Simulation summary

orthorhombic SiC [No. 44] by evGW0@r²SCAN -> computed smallest direct gap 2.488 eV [measured: SiC (cubic, F-43m): smallest direct gap = 6.0 eV (300 K)]
tetragonal Sc₃Y₂N₅ [No. 139] by B3PW91 -> computed smallest direct gap 1.490 eV
Y2Te3 [Fddd] by DD-RSH-CAM -> computed smallest direct gap 1.414 eV
cubic NbRhPb [No. 216], with the lattice vectors of NbRhSn by HSE -> computed smallest direct gap 1.699 eV
rhombohedral ordered In₀.₅Ga₀.₅P [No. 160] by HSE -> computed smallest direct gap 1.592 eV [measured: In0.5Ga0.5P (alloy, F-43m): band gap = 1.9 eV (295 K)]
rhombohedral Cd₃MgS₃Se [No. 160] by HSE -> computed smallest direct gap 2.459 eV
orthorhombic ordered Sn₀.₂Ge₀.₄Si₀.₄ [No. 44] by r²SCAN+SOC (remark: doubtful: the gap is so narrow that the bands may be crossed or inverted) -> computed smallest direct gap 0.124 eV
SrBe2N2 [I4/mcm] by HSE -> computed smallest direct gap 3.179 eV
Ca3ZnN2O [P4/mmm] by HSE -> computed smallest direct gap 2.144 eV
cubic ZrPtPb [No. 216], with the lattice vectors of ZrPtSn by HSEsol -> computed smallest direct gap 2.096 eV
rhombohedral Na₂InYI₆ [No. 146] by HSE -> computed smallest direct gap 3.519 eV
orthorhombic NaNCO [No. 63] by HSE -> computed smallest direct gap 6.344 eV
orthorhombic In₃Ga₂AlP₆ [No. 21], with the lattice vectors of In₃Ga₂AlAs₆ by r²SCAN -> computed smallest direct gap 0.958 eV
AgTlTe [Pnma] by r²SCANh -> computed smallest direct gap 1.404 eV
rhombohedral Zn₂Ga₂O₅ [No. 160] by HSE12 -> computed smallest direct gap 3.576 eV, hole mass (harmonic mean over directions) 1.377 m_e
InNbO4 [Pnc2], +2.4% biaxial strain in the (001) plane, other dimensions held by HSE -> computed smallest direct gap 4.671 eV
rhombohedral Bi₂S₃ [No. 167], uniaxially strained by -0.8% along [0001] by HSE -> computed smallest direct gap 2.095 eV, energy relative to the unstrained cell 0.152 meV/atom, uniaxial stress, positive in tension -0.216 GPa [measured: Bi2S3 (Pnma): smallest direct gap = 1.7 eV (electrodeposited film)]
rhombohedral CdZn₅S₆ [No. 160] by optB86b-vdW -> computed smallest direct gap 1.521 eV
monoclinic Mg₄Zn₂S₄TeSe [No. 8], shear strain of +3% between the [001] and [010] directions by HSE -> computed smallest direct gap 3.478 eV, energy relative to the unstrained cell 1.222 meV/atom, shear stress 0.547 GPa
cubic Sr₄Zr₃PbO₁₂ [No. 229] by GW (G₀W₀@HSE06) -> computed smallest direct gap 4.804 eV
chalcopyrite MgSiN₂ [No. 122] by HSE -> computed smallest direct gap 4.962 eV [measured: MgSiN2 (Pna21): smallest direct gap = 6.35 eV (film, optical transmittance)]
tetragonal SrB₂C₂ [No. 140], with the lattice vectors of CaB₂C₂ by r²SCANh -> computed smallest direct gap 1.487 eV
CaHSCl [P63mc] by GGA-PBEsol -> computed smallest direct gap 3.983 eV
tetragonal LaTaO₄ [No. 88], P = 1.5 GPa by HSE -> computed smallest direct gap 6.536 eV